Computed values

Q: What does LAK give for Cu2ZnCl4 [No. 121] (under an applied pressure of 16 GPa)?
A: The cell volume per atom is 17.2 Å³ per atom.

Q: What does r²SCAN+SOC give for ordered Mg0.5Cd1.5Pd [No. 191]?
A: The cell volume per atom is 20.1 Å³ per atom.

Q: What does DFT (PBEsol) give for ordered PbS0.75Se0.25 [No. 160] (remark: doubtful: the cells may differ in a second way, such as a distortion that only some of them made, so their differences needn't come from the stated change)?
A: The cell volume per atom is 28.1 Å³ per atom.

Experiment gives unstrained KNbO3 (Amm2) a volume of 12.94 Å³/atom (diffraction).
Q: What does revTPSS give for KNbO3 [Amm2] (+1.2% biaxial strain in the (001) plane)?
A: The cell volume per atom is 13.4 Å³ per atom.

Task: estimate the r2SCAN meta-GGA result for ZnCdMgS3 [No. 8].
Answer: cell volume per atom 22.4 Å³ per atom

Q: What does SOGGA give for RuMo3CN [No. 5]?
A: The cell volume per atom is 11.7 Å³ per atom.

Q: What does PET-OMat-S+D3(BJ) (machine-learned potential) give for Be3MgSe4 [No. 186]?
A: The cell volume per atom is 18.8 Å³ per atom.

Q: What does r²SCAN-L give for AlAgLaSr [No. 216]?
A: The cell volume per atom is 29.0 Å³ per atom.

Q: What does DFT (PBEsol) give for Cr5Ti [No. 12] ((010) in-plane biaxial strain of -1.6%)?
A: The cell volume per atom is 11.6 Å³ per atom.

Q: What does PET-OMat-S (machine-learned potential) give for WV2 [No. 139]?
A: The cell volume per atom is 14.3 Å³ per atom.

Q: What does r²SCAN+D3(BJ)-ATM give for ordered AlTe0.5S0.5 [No. 12]?
A: The cell volume per atom is 26.8 Å³ per atom.

Task: estimate the PET-OMAD-S (machine-learned potential) result for ordered In1.5Al0.5NSb [No. 8].
Answer: cell volume per atom 21.6 Å³ per atom

Q: What does MEAM (force field) give for PdY [No. 63] (uniaxial [010] strain of +1.2%)?
A: The cell volume per atom is 21.9 Å³ per atom.

Q: What does optB88-vdW give for GePb2Te3 [No. 164] (under an applied pressure of 6 GPa)?
A: The cell volume per atom is 29.2 Å³ per atom.

Q: What does B1WC give for GaNiTa [No. 216] ((001) in-plane biaxial strain of -2%)?
A: The cell volume per atom is 14.7 Å³ per atom.

Task: estimate the DFT (PBEsol) result for AlPt3Zr2 [No. 166].
Answer: cell volume per atom 16.8 Å³ per atom

Task: estimate the r²SCAN+rVV10 result for CdMg3S4 [R3m] (at 0.5 GPa).
Answer: cell volume per atom 22.9 Å³ per atom

Task: estimate the r²SCAN+D3(BJ) result for Cs3RbTe2 [P-4m2] (+0.75% biaxial strain in the (001) plane).
Answer: cell volume per atom 57.2 Å³ per atom

Q: What does TM give for Nb2TaZr [No. 225]?
A: The cell volume per atom is 18.8 Å³ per atom.

Q: What does r2SCAN meta-GGA give for RbBTiO4 [No. 216]?
A: The cell volume per atom is 15.4 Å³ per atom.

Q: What does MACE-MPA-0 (machine-learned potential) give for CuTa [No. 187]?
A: The cell volume per atom is 15.2 Å³ per atom.

As measured, Ti2N (I41/amd) at ambient pressure has a volume of 12.58 Å³/atom (diffraction).
Q: What does SCAN+rVV10 give for Ti2N [R-3m] (at 8 GPa)?
A: The cell volume per atom is 11.9 Å³ per atom.

Task: estimate the PET-OMat-S (machine-learned potential) result for Bi3In2Ga3Sb2 [No. 5].
Answer: cell volume per atom 34.7 Å³ per atom

Task: estimate the r2SCAN meta-GGA result for HgCd5S5Se [No. 156].
Answer: cell volume per atom 26.1 Å³ per atom